First-principles data

rhombohedral As2PbSi in No. 160, ε_biax = -0.75% in the (0001) plane by PBE+D3(BJ) → theoretical band gap E_g 0.00 eV
monoclinic Au3PdSb in No. 10 by GGA-PBEsol → density ρ 14.29 g/cm³, mean nearest-neighbor separation 2.705 Å, cell length a 5.711 Å, lattice constant b 4.148 Å, cell length c 8.416 Å, β (conventional cell) 107.2 degrees
monoclinic ordered LaGa0.5Al0.5Se3 in No. 12 by DFT-LDA → density ρ 6.015 g/cm³, mean nearest-neighbor separation 2.560 Å, cell length a 11.38 Å, lattice constant b 6.793 Å, cell length c 7.200 Å, β (conventional cell) 122.7 degrees
rhombohedral ordered MgSn0.5Ge0.5O3 in No. 146, uniaxially strained by +2% along [11-20], zero transverse strain by HSE06@PBE → theoretical band gap E_g 4.44 eV
KV2MoO8 in C2/m by PBE+U → magnetic moment 0.00 Bohr magnetons per atom
monoclinic ordered Mg0.25Cd0.5Hg0.25Te in No. 8 by MACE-MPA-0+D3(BJ) (machine-learned potential) → atomic volume 34.7 Å^3/atom
monoclinic GeIrPt3Si3 in No. 6 by r²SCAN+rVV10 → N(E) within ~0.2 eV of E_F 0.238 states/eV per atom
tetragonal Ge in No. 139, starting from the Immm structure by GGA-PBE → theoretical band gap E_g 0.00 eV
tetragonal B2NSb in No. 115 by HSE03 → theoretical band gap E_g 0.00 eV
trigonal CCrTaTi in No. 164, at 15 GPa by DFT-LDA → N(E) within ~0.2 eV of E_F 0.971 states/eV per atom
Ga2AlP2As in P3m1 by WC (remark: doubtful: it includes the strain energy of another functional's geometry) → formation energy -0.41 eV atom⁻¹
cubic AuCdLiSn in No. 216 by r²SCAN → atomic volume 19.2 Å^3/atom
TaCu in R-3m by GGA-PBE → atomic volume 15.5 Å^3/atom
trigonal ordered In0.5Ga0.5P0.5Sb0.5 in No. 156, at 3 GPa by SCAN → theoretical direct band gap 0.351 eV
MgO by GGA-PBE → density ρ 3.495 g/cm³, mean nearest-neighbor separation 2.123 Å, cell length a 4.247 Å, average of the 6 shortest interatomic distances from the Mg site 2.123 Å; vs measured: density = 3.58 g/cm³ (magnesia), a = 4.2 Å (rock salt, powder XRD)
InB7N8 in Cm by PBE+D3(BJ) → formation energy -0.87 eV atom⁻¹